Calculated properties

Mg2Zn (P-62m); BLYP; density of states within about 0.2 eV of the Fermi level 0.375 states/eV per atom
cubic SRO; GGA-PBE; density of states within about 0.2 eV of the Fermi level 0.503 states/eV per atom; spin polarisation near the Fermi level 1.36 %; largest spin moment on one atom 1.174 μB; energy relative to the I4/mcm structure 27.06 meV/atom; vs experiment: SrRuO3 (Pnma): ordered moment 1.4 μB (for Ru, neutron powder diffraction)
NiSi2 (Fm-3m), -3% uniaxial strain along [110], other dimensions held; GGA-PBEsol; density of states within about 0.2 eV of the Fermi level 0.298 states/eV per atom; mean Fermi velocity 6.236 10⁵ m/s; energy relative to the unstrained cell 9.851 meV/atom; uniaxial stress, positive in tension -8.433 GPa
LuMo2V (P2/m); GGA-PBE; density of states within about 0.2 eV of the Fermi level 1.035 states/eV per atom; mean Fermi velocity 3.376 10⁵ m/s
Ag2AlLi (Fm-3m); GGA-PBEsol; density of states within about 0.2 eV of the Fermi level 0.268 states/eV per atom; mean Fermi velocity 12.22 10⁵ m/s
IrPdSi2 (Pmn21); rSCAN; density of states within about 0.2 eV of the Fermi level 0.157 states/eV per atom
CoMnNiPb (F-43m); r²SCAN; density of states within about 0.2 eV of the Fermi level 0.225 states/eV per atom; mean Fermi velocity 7.597 10⁵ m/s; spin polarisation near the Fermi level 46.44 %; largest spin moment on one atom 3.884 μB
magnesium tin nitride (P-6m2); DFT-LDA (remark: doubtful); density of states within about 0.2 eV of the Fermi level 0.053 states/eV per atom
NSiVW (Pmm2); LDA (VWN) (remark: doubtful); density of states within about 0.2 eV of the Fermi level 0.579 states/eV per atom; mean Fermi velocity 2.659 10⁵ m/s
Al2NiRh (P4/mmm); r²SCAN; density of states within about 0.2 eV of the Fermi level 0.403 states/eV per atom; mean Fermi velocity 4.743 10⁵ m/s
Ag3Pd3Sn2 (Pmm2), -2.4% biaxial strain in the (100) plane; DFT-LDA; density of states within about 0.2 eV of the Fermi level 0.401 states/eV per atom
AgCu2Sn (F-43m), at 16 GPa; GGA-PBEsol; density of states within about 0.2 eV of the Fermi level 0.196 states/eV per atom; mean Fermi velocity 13.26 10⁵ m/s
Se2TaTe2W (P-6m2), at 4 GPa; DFT-LDA; density of states within about 0.2 eV of the Fermi level 0.497 states/eV per atom
C2GeSi2 (Imm2); r2SCAN+rVV10; density of states within about 0.2 eV of the Fermi level 0.160 states/eV per atom
CoNiSi2 (Pmn2_1), +2% biaxial strain in the (001) plane; r²SCAN; density of states within about 0.2 eV of the Fermi level 0.308 states/eV per atom
ScV2N2I (P-6m2); DFT-LDA; density of states within about 0.2 eV of the Fermi level 0.777 states/eV per atom; largest spin moment on one atom 0.000 μB
GeH2SnV2 (Pmm2); GGA-PBE; density of states within about 0.2 eV of the Fermi level 0.546 states/eV per atom
NiAs-type molybdenum mononitride, +1% uniaxial strain along [0001], other dimensions held; GGA-PBEsol; density of states within about 0.2 eV of the Fermi level 0.811 states/eV per atom; mean Fermi velocity 3.606 10⁵ m/s; energy relative to the unstrained cell 1.630 meV/atom; uniaxial stress, positive in tension 5.754 GPa
CdIn2 (Fm-3m); GGA-PBEsol; density of states within about 0.2 eV of the Fermi level 0.396 states/eV per atom
C2Ca3Sn2Zr3 (P-4m2); RPBE; density of states within about 0.2 eV of the Fermi level 0.550 states/eV per atom
Bi2NiRu (P-3m1); GGA-PBE; density of states within about 0.2 eV of the Fermi level 0.711 states/eV per atom
CoCuNiPt (Pmmm); GGA-PBEsol; density of states within about 0.2 eV of the Fermi level 1.365 states/eV per atom; mean Fermi velocity 2.302 10⁵ m/s; spin polarisation near the Fermi level -68.68 %; largest spin moment on one atom 1.897 μB
HfTiN2 (P4/mmm); RPBE; density of states within about 0.2 eV of the Fermi level 0.438 states/eV per atom; mean Fermi velocity 6.940 10⁵ m/s
Al4CuNi3 (R-3m), +1% biaxial strain in the (0001) plane; GGA-PBE; density of states within about 0.2 eV of the Fermi level 0.342 states/eV per atom